DFT results

When Cu3ScIn2O6 in C2/m is calculated with hybrid DFT (HSE06), the bulk modulus B is 140 GPa.
We ran PBEsol+U on the (010) face of As1 Co1 S1 in Pca2_1, no. 29 (5.5 Å film) and found that its E_surf is 1.41 J/m^2.
We ran DFT (LDA) on Cd1 S1 in P4_2/mnm, no. 136 and found that its average volume per atom is 25.7 Å³/atom. Experiment gives Cd1 S1 (F-43m) a volume of 24.81 Å³/atom (diffraction).
When Br5 Cl1 K2 S1 in I4mm, no. 107 is calculated with DFT (r2SCAN), the E_f is -1.03 eV atom⁻¹.